## V4CN3 [#35]
DFT (r2SCAN) results
D_calc: 6.189 g/cm^3
⟨d_NN⟩: 2.059 Å
unit cell dimension a: 5.268 Å
cell length b: 5.507 Å
lattice parameter c: 4.768 Å
mean bond length between the V site and its 6 nearest neighbours: 2.064 Å

## Ga6N2P2SbAs [P1]
DFT (r2SCAN) results
D_calc: 5.312 g/cm^3
⟨d_NN⟩: 2.134 Å
unit cell dimension a: 6.427 Å
cell length b: 6.430 Å
lattice parameter c: 6.482 Å
average distance from the Ga site to its first coordination shell: 2.042 Å

## CuIrHfSc [#216]
DFT (r2SCAN) results
D_calc: 11.74 g/cm^3
⟨d_NN⟩: 2.802 Å
unit cell dimension a: 6.471 Å
mean bond length between the Cu site and its 8 nearest neighbours: 2.802 Å

## Sr4Te2BrCl3 [Cm]
r2SCAN+D3(BJ) results
D_calc: 4.052 g/cm^3
⟨d_NN⟩: 3.039 Å
unit cell dimension a: 18.25 Å
cell length b: 4.800 Å
lattice parameter c: 8.323 Å
angle β between the conventional lattice vectors a and c: 117.1 °

## Y6AlGaSe4 [C2/m]
DFT (r2SCAN) results
D_calc: 5.258 g/cm^3
⟨d_NN⟩: 2.901 Å
unit cell dimension a: 7.083 Å
cell length b: 12.76 Å
lattice parameter c: 7.091 Å
angle β between the conventional lattice vectors a and c: 111.2 °

## Cu2SO [#69]
DFT (r2SCAN) results
D_calc: 5.135 g/cm^3
⟨d_NN⟩: 2.045 Å
unit cell dimension a: 6.206 Å
cell length b: 6.521 Å
lattice parameter c: 11.20 Å
mean bond length at the O site for 4-fold coordination: 2.051 Å

## TaV2Pd2 [Fmmm]
DFT (r2SCAN) results
D_calc: 11.04 g/cm^3
⟨d_NN⟩: 2.617 Å
mean bond length at the Ta site for 14-fold coordination: 2.868 Å
mean bond length at the V site for 14-fold coordination: 2.859 Å

## Co3Ga2B2 [Cmmm]
DFT (r2SCAN) results
D_calc: 8.239 g/cm^3
⟨d_NN⟩: 2.102 Å
unit cell dimension a: 2.945 Å
lattice parameter c: 2.766 Å
mean bond length between the Ga site and its 14 nearest neighbours: 2.637 Å

## AlInMgSe2S2 [#5]
DFT (r2SCAN) results
D_calc: 3.578 g/cm^3
⟨d_NN⟩: 2.358 Å
unit cell dimension a: 8.142 Å
cell length b: 10.61 Å
lattice parameter c: 5.784 Å
angle β between the conventional lattice vectors a and c: 133.9 °

## Au2ZnSnSe3S [Cm]
DFT (r2SCAN) results
D_calc: 7.003 g/cm^3
⟨d_NN⟩: 2.432 Å
unit cell dimension a: 8.019 Å
cell length b: 8.153 Å
lattice parameter c: 7.272 Å
angle β between the conventional lattice vectors a and c: 122.3 °

## RhZr [#62]
DFT (r2SCAN) results
D_calc: 8.911 g/cm^3
⟨d_NN⟩: 2.602 Å
unit cell dimension a: 6.151 Å
cell length b: 4.476 Å
lattice parameter c: 5.256 Å
mean bond length between the Rh site and its 12 nearest neighbours: 2.994 Å
measured: a = 6.63, b = 4.41, c = 5.38 Å (diffraction, on the paper's own axes)

## B20 MnSi
DFT (r2SCAN) results
D_calc: 5.830 g/cm^3
⟨d_NN⟩: 2.319 Å
unit cell dimension a: 4.556 Å
mean bond length between the Mn site and its 13 nearest neighbours: 2.607 Å
measured: density 5.9 g/cm³ (288 K), a = 4.56 Å (cubic)

## CdBa2Te2F2 [#115]
hybrid DFT (HSE06) results
D_calc: 5.635 g/cm^3
⟨d_NN⟩: 2.751 Å
unit cell dimension a: 4.488 Å
lattice parameter c: 9.953 Å
mean bond length between the Cd site and its 4 nearest neighbours: 2.858 Å

## HgMgC4N4S4 [#82]
DFT (r2SCAN) results
D_calc: 2.663 g/cm^3
⟨d_NN⟩: 1.465 Å
unit cell dimension a: 11.35 Å
mean bond length between the Mg site and its 4 nearest neighbours: 2.029 Å

## Sc3LuS4F4 [#107]
hybrid DFT (HSE06) results
D_calc: 5.029 g/cm^3
⟨d_NN⟩: 2.450 Å
unit cell dimension a: 5.062 Å
lattice parameter c: 13.25 Å
mean bond length at the Sc site for 4-fold coordination: 2.334 Å
mean bond length at the Lu site for 4-fold coordination: 2.342 Å

## Li2CoSnO4 [P2/m]
hybrid DFT (HSE06) results
D_calc: 5.362 g/cm^3
⟨d_NN⟩: 2.087 Å
unit cell dimension a: 5.197 Å
cell length b: 3.056 Å
lattice parameter c: 5.301 Å
angle β between the conventional lattice vectors a and c: 109.9 °

## Al2Ag4TiHf [#187]
DFT (r2SCAN) results
D_calc: 8.338 g/cm^3
⟨d_NN⟩: 2.690 Å
unit cell dimension a: 4.416 Å
lattice parameter c: 8.395 Å
mean bond length between the Ag site and its 11 nearest neighbours: 2.823 Å

## Ge2SSe3 [#164]
r2SCAN+rVV10 results
D_calc: 5.154 g/cm^3
⟨d_NN⟩: 2.502 Å
unit cell dimension a: 7.101 Å
lattice parameter c: 6.112 Å
mean bond length between the Ge site and its 6 nearest neighbours: 2.519 Å

## Mg3CdHg2Se2Te4 [P1]
hybrid DFT (HSE06) results
D_calc: 5.417 g/cm^3
⟨d_NN⟩: 2.688 Å
unit cell dimension a: 7.769 Å
cell length b: 7.769 Å
lattice parameter c: 7.779 Å
mean bond length at the Cd site for 4-fold coordination: 2.787 Å

## wurtzite BAs
DFT (r2SCAN) results
D_calc: 5.206 g/cm^3
⟨d_NN⟩: 2.066 Å
unit cell dimension a: 3.366 Å
lattice parameter c: 5.576 Å
shortest B–X distance (X any atom): 2.066 Å
measured: BAs (F-43m): density 5.22 g/cm³

## Ga5InAs6 [#146]
DFT (r2SCAN) results
D_calc: 5.345 g/cm^3
⟨d_NN⟩: 2.466 Å
unit cell dimension a: 7.008 Å
lattice parameter c: 20.01 Å
mean bond length between the As site and its 4 nearest neighbours: 2.487 Å

## SrPbBa2O4 [#65]
hybrid DFT (HSE06) results
D_calc: 6.806 g/cm^3
⟨d_NN⟩: 2.657 Å
unit cell dimension a: 7.606 Å
cell length b: 10.69 Å
lattice parameter c: 3.800 Å
mean bond length at the Ba site for 6-fold coordination: 2.684 Å

## ZnCuCd2O4 [#111]
DFT (PBEsol) results
D_calc: 6.582 g/cm^3
⟨d_NN⟩: 2.022 Å
unit cell dimension a: 5.114 Å
lattice parameter c: 4.029 Å
mean bond length at the Cd site for 4-fold coordination: 2.189 Å
mean bond length at the Cu site for 4-fold coordination: 1.966 Å

## BiTe [#225]
DFT (r2SCAN) results
D_calc: 8.253 g/cm^3
⟨d_NN⟩: 3.235 Å
unit cell dimension a: 6.470 Å
mean bond length between the Bi site and its 6 nearest neighbours: 3.235 Å
measured: a = 6.47 Å (halite, 298 K); BiTe (tsumoite, P-3m1): density 8.23 g/cm³

## LuTlS2 [R-3m]
DFT (PBEsol) results
D_calc: 7.660 g/cm^3
⟨d_NN⟩: 2.795 Å
unit cell dimension a: 3.875 Å
lattice parameter c: 22.18 Å
mean bond length between the S site and its 3 nearest neighbours: 2.674 Å
measured: a = 3.98, c = 22.59 Å (alpha-NaFeO2 type)

## Ta2CdBa3O9 [#164]
hybrid DFT (HSE06) results
D_calc: 7.865 g/cm^3
⟨d_NN⟩: 2.173 Å
unit cell dimension a: 5.879 Å
lattice parameter c: 7.268 Å
mean bond length between the Cd site and its 6 nearest neighbours: 2.256 Å
measured: a = 5.88, c = 7.21 Å (powder XRD)

## NaGeN [#186]
DFT (r2SCAN) results
D_calc: 4.306 g/cm^3
⟨d_NN⟩: 2.150 Å
unit cell dimension a: 3.072 Å
lattice parameter c: 10.35 Å
mean bond length between the N site and its 3 nearest neighbours: 1.999 Å

## ScCaSe2 [#123]
DFT (r2SCAN) results
D_calc: 4.409 g/cm^3
⟨d_NN⟩: 2.838 Å
unit cell dimension a: 4.014 Å
lattice parameter c: 5.679 Å
mean bond length between the Sc site and its 6 nearest neighbours: 2.839 Å

## Cu2K6IBr3 [#5]
hybrid DFT (HSE06) results
D_calc: 2.523 g/cm^3
⟨d_NN⟩: 3.355 Å
unit cell dimension a: 8.362 Å
cell length b: 14.58 Å
lattice parameter c: 8.353 Å
angle β between the conventional lattice vectors a and c: 109.7 °

## alpha-Cs3Sb2Cl9 [#164]
hybrid DFT (HSE06) results
D_calc: 3.238 g/cm^3
⟨d_NN⟩: 2.851 Å
unit cell dimension a: 7.787 Å
lattice parameter c: 9.387 Å
mean bond length between the Sb site and its 3 nearest neighbours: 2.494 Å
measured: a = 7.633, c = 9.345 Å

## InAl4N2As3 [R3m]
DFT (r2SCAN) results
D_calc: 4.283 g/cm^3
⟨d_NN⟩: 2.206 Å
unit cell dimension a: 3.693 Å
average distance from the Al site to its first coordination shell: 2.293 Å

## Ag3Zr6TiHf2 [#65]
DFT (r2SCAN) results
D_calc: 8.424 g/cm^3
⟨d_NN⟩: 3.045 Å
unit cell dimension a: 4.454 Å
cell length b: 13.38 Å
lattice parameter c: 8.439 Å
mean bond length at the Hf site for 12-fold coordination: 3.121 Å